Simulation summary

Within SCAN, the (11-20) facet of rhombohedral Al2AsSb (space group R3m) (8.4 Å film) is found to have an E_vac − E_VBM of 5.3 eV.

Within PET-OMat-S (machine-learned potential), triclinic Al5InGa2P6As2 (space group P1) is found to have a Voigt–Reuss–Hill shear modulus of 41.63 GPa, a Young's modulus (Voigt–Reuss–Hill average) of 104.9 GPa, a highest Γ-point phonon frequency of the simulation cell of 414.9 1/cm, an energy relative to the composition-weighted average of In3GaP3As and Al3GaP3As in their Cm forms of 5.686 meV per atom, a Poisson's ratio (Hill) of 0.260 and an empirical Vickers hardness estimate of 6.286 GPa.

Measurements on AgCl (Fm-3m) find a volume of 21.33 Å³/atom (diffraction). Within PBEsol, AgCl (space group P63mc) is found to have an atomic volume of 25 Å^3/atom.

The (10-10) facet of rhombohedral TiNbRu4Al2 (space group R-3m) (6.2 Å film) was studied in PBEsol, where its average nearest-neighbor distance equals 2.498 Å, its z_max − z_min of the slab's atomic positions equals 5.052 Å and its minimum nearest-neighbour distance equals 2.370 Å.

The neutral beryllium vacancy (V_Be) (site 4 of 5) in rhombohedral Be5O4S (space group R3m) (40-atom cell, from the pure elements) was studied in MACE-MPA-0 (machine-learned potential), where its formation enthalpy equals 3.9 eV.

As measured, GaP (F-43m) has a volume of 20.24 Å³/atom (diffraction). Within PET-OMAD-S (machine-learned potential), rhombohedral GaP (space group R-3m) is found to have an atomic volume of 20 Å^3/atom.

Si substituting for P in TiPN3 (space group C2/c) (1 in 8) was studied in LDA (remark: doubtful: the cells may differ in a second way, such as a distortion that only some of them made, so their differences needn't come from the stated change), where its calculated widest band gap in the vicinity of the Fermi level equals 0.561 eV.

The (100) facet of tetragonal Co2ZrSi2 (space group I4/mmm) (7.4 Å film) was studied in PBEsol, where its average nearest-neighbor distance equals 2.320 Å, its z_max − z_min of the slab's atomic positions equals 5.840 Å and its minimum nearest-neighbour distance equals 2.187 Å.